DFT results

EuCu2Si2 [I4/mmm, no. 139] was studied in DFT-r2SCAN, where its shear modulus G equals 68 GPa and its elastic modulus equals 166 GPa.
Ag2GeS3 [Cc, no. 9] was studied in DFT-r2SCAN, where its formation energy from the elements equals -0.29 eV per atom. Experimentally, Ag2GeS3 (Cmc21) has a formation enthalpy of -198 kJ/mol, or -0.342 eV/atom (298 K, EMF).
CeCoCu [Pnma, no. 62] was studied in DFT-r2SCAN, where its formation energy from the elements equals -0.04 eV per atom.
K2NaGaP2 [Ibam, no. 72] was studied in DFT-PBE, where its magnetization M equals 0.00 μ_B/atom.
Within DFT-r2SCAN, ordered Cd0.25Zn0.75S [P-43m, no. 215] is found to have a formation energy from the elements of -0.92 eV per atom.
Within PBEsol+DMFT at 600 K, paramagnetic, Be2Fe(PO4)2 [P-3] (double counting: following, kelvin: 600) is found to have a band gap of the paramagnetic state from DMFT of 4.8 eV, a largest dynamically screened local magnetic moment along a single axis in the paramagnetic phase (DMFT) of 3.9 Bohr magnetons and a largest equal-time local moment along one axis in DMFT of 3.91 Bohr magnetons.
BaSiSe3 [C2/m, no. 12] was studied in DFT-HSE06, where its calculated minimum vertical gap between the valence and conduction bands equals 3.15 eV.
Pd2Au7In3 [P4/mmm, no. 123] was studied in DFT-r2SCAN, where its ρ equals 15.07 g/cc, its formation energy with respect to competing phases equals -19 meV atom⁻¹, its atomisation energy per atom equals 3.54 eV per atom and its DOS at the Fermi level equals 0.24 per eV per atom.
Within DFT-r2SCAN, filled skutterudite SrFe4Sb12 is found to have a magnetization M of 0.00 μ_B/atom.
Within r2SCAN+rVV10, RbLuSeBr2 [Pnma, no. 62] is found to have a mean atomic volume of 31.6 Å³ per atom.
Within DFT-r2SCAN, Sr2PtCu3 [P6/mmm, no. 191] is found to have a mean atomic volume of 22.1 Å³ per atom.
defect chalcopyrite ZnGa2S4 [I-4, no. 82] was studied in DFT-HSE06, where its calculated E_gap equals 3.61 eV.
columbite NiNb2O6 was studied in r2SCAN+U, where its mean atomic volume equals 11.2 Å³ per atom. In experiments on it, the volume is 11.09 Å³/atom (diffraction).
Within r2SCAN+rVV10, K2GdF5 [I4mm, no. 107] is found to have a largest local moment of 6.77 Bohr magnetons, a spontaneous magnetization of 0.36 T and an energy advantage of parallel spin alignment over the best alternative arrangement of 0.0 meV per magnetic atom.
NaSbF6 [P312, no. 149] was studied in DFT-HSE06, where its magnetization M equals 0.00 μ_B/atom.
Within DFT-r2SCAN, rock-salt EuS is found to have a shear modulus G of 41 GPa and an elastic modulus of 98 GPa.
Within DD-r2SCANH, BeP2O6 [Fdd2] is found to have a minimum direct energy gap less the fundamental gap with the dielectric-dependent hybrid DD-r²SCANH of 0.00 eV.
Within r2SCAN+U, Rb4Mn3F11 [P4/mmm] is found to have a formation energy from the elements of -3.00 eV per atom.
Within r2SCAN+rVV10, Mg2ZrI6 [P-3m1, no. 164] is found to have a formation energy from the elements of -1.09 eV per atom.
Within DFT-r2SCAN, Na4AuTeO6 [C2/m, no. 12] is found to have a ρ of 5.62 g/cc, a formation energy with respect to competing phases of 30 meV atom⁻¹ and an atomisation energy per atom of 3.67 eV per atom.
Within DFT-r2SCAN, YNi2B2C [I4/mmm] is found to have a ρ of 6.18 g/cc, a formation energy with respect to competing phases of -28 meV atom⁻¹, an atomisation energy per atom of 6.13 eV per atom and a DOS at the Fermi level of 0.55 per eV per atom.
Within DFT-r2SCAN, LiCuMnTe2 [Fdd2, no. 43] is found to have a maximal altermagnetic spin-splitting energy of 0.31 eV, a mean altermagnetic band splitting of 0.063 eV and an energy gain of the most stable altermagnetic configuration over the lowest non-altermagnetic one of 21.0 meV per magnetic atom.
Within r2SCAN+rVV10, TiCr2C2Cl2 [P-3m1, no. 164] is found to have a mean atomic volume of 13.7 Å³ per atom.
Nb7Ni6 [R-3m, no. 166] was studied in DFT-PBE, where its bulk elastic modulus equals 198 GPa.